Calculated properties

Calculations on ordered PbZr0.5Ti0.5O3 in P4/mmm with MACE-MPA-0 (machine-learned potential) (remark: without LO-TO splitting) yield a highest Γ-point phonon frequency of 716 1/cm.
Calculations on As1 Ga1 In1 N1 in R3m with SevenNet-0 (machine-learned potential) yield a lowest zone-center optical phonon frequency (negative if imaginary) of 40.05 1/cm.
Calculations on a sheet of HfSn2S5Se (+1.5% biaxial strain in its plane) with DFT-r2SCAN yield a CBM depth below vacuum of 5.65 eV.
With SevenNet-l3i5 (machine-learned potential), we obtain for cubic BaTiO3 in Pm-3m a Hill shear modulus of 98.52 GPa, an E_VRH of 245.7 GPa, a C11 of 272.5 GPa, a C12 of 106.6 GPa, a C44 of 110.5 GPa and a Poisson's ratio ν_H in the Hill approximation of 0.247. When it is measured, the Young's modulus is 120 GPa (cubic, ceramic, above Tc), the C11 is 214 GPa (cubic), the C12 is 140 GPa (cubic) and the C44 is 119 GPa (cubic). When BaTiO3 (P4mm) is measured, the shear modulus is 37 GPa (298 K) and the Poisson's ratio is 0.31 (ceramic, density 5.5 g/cm3).
Calculations on ordered FeS0.5Te0.25Se0.25 in P-6m2 with DFT-PBE yield a density of states within about 0.2 eV of the Fermi energy of 0.959 states/eV per atom.
Calculations on Co4Pt2TiNiAl8 in Imm2 with DFT-PBE yield a longest Ni–X distance (X = first-shell neighbor) of 2.831 angstrom.
Calculations on ordered Sn0.25Si0.75 in R3m (ε_biax = +3% in the (0001) plane) with GFN1-xTB (tight binding) yield a volume of 25.2 A^3/atom.
Calculations on Cd1 Mg2 O6 Zn3 in Cm (uniaxial [001] strain of -2.25%, laterally clamped) with DFT-r2SCAN (remark: doubtful: two programs disagree under PBEsol) yield a reciprocal of the direction-averaged inverse hole effective mass of 0.933 m_0.
With vdW-DF-cx, we obtain for ordered Mg0.5Zn0.5O in P4/mmm a volume of 9.8 A^3/atom.
With DFT (LDA), we obtain for ordered Na0.25Rb0.75H in Pmmm (under uniaxial strain of -1% in the [010] direction) a m_e* of 0.44 m_0.
With DFT (LDA), we obtain for rhombohedral perovskite LaAlO3 (2 GPa) a volume of 10.5 A^3/atom. In experiments on LaAlO3 (R-3c) at ambient pressure, the volume is 11.05 Å³/atom (diffraction).
Calculations on In1 O2 Rb3 in R-3c with WC (remark: doubtful: it includes the strain energy of another functional's geometry) yield a formation enthalpy of -0.78 eV per atom.